Computed values

## Mg2BeZn2Te5 (magnesium beryllium zinc telluride) in No. 119, under uniaxial strain of -2.4% in the [110] direction
MS0 results
strain energy: 1.816 meV per atom
σ_uniaxial (tensile > 0): -0.957 GPa

## PdIn in Pm-3m, -3% biaxial strain in the (111) plane
vdW-DF-cx results
volume per atom: 17 Å3/atom

## Co4AgNi in P-6m2
r²SCAN+SOC results
D(E) averaged from about 0.2 eV below to about 0.2 eV above EF: 0.567 states/eV per atom
largest atomic spin magnetic moment: 1.879 Bohr magnetons
maximum on-site orbital magnetic moment (absolute value): 0.085 Bohr magnetons

## intermetallic La2Pt8NiPd in No. 191, under biaxial strain of +1% in the (10-10) plane
PET-OMAD-S (machine-learned potential) results
volume per atom: 18 Å3/atom

## intermetallic Sr2CdAl7 in No. 115
r2SCAN results
frequency of the lowest Γ-point optical mode (negative values denote imaginary frequencies): 55.21 cm^-1

## Mo3S4Te2 in No. 164
rev-vdW-DF2 results
formation energy from the elements: -0.5 eV/atom

## CaCu4P2 (calcium copper phosphide) in No. 166
PET-MAD-S 1.6 (machine-learned potential) results
volume per atom: 15 Å3/atom

## VTe2 (vanadium ditelluride) in No. 164
LDA results
D(E) averaged from about 0.2 eV below to about 0.2 eV above EF: 0.844 states/eV per atom
mean Fermi velocity ⟨vF⟩: 3.039 10⁵ m/s
largest atomic spin magnetic moment: 0.002 Bohr magnetons
spin polarization near the Fermi level: 5.08 %

## intermetallic Mn2Pd3Al in No. 99
mBEEF results
remark: doubtful: it includes the strain energy of another functional's geometry
formation energy from the elements: -0.5 eV/atom

## ordered Ba0.5Sr0.5RuO3 in No. 44, under uniaxial strain of +1.5% in the [001] direction
PBEsol results
net spin moment: 0.3 μ_B/atom

## SiSe2 (silicon diselenide) in No. 5
SevenNet-0 (machine-learned potential) results
volume per atom: 34 Å3/atom
measured: SiSe2 (Ibam): volume 28.28 Å³/atom (diffraction)

## LuInO3 (lutetium indium oxide) in No. 161
r2SCAN results
conduction-band effective mass: 0.33 m₀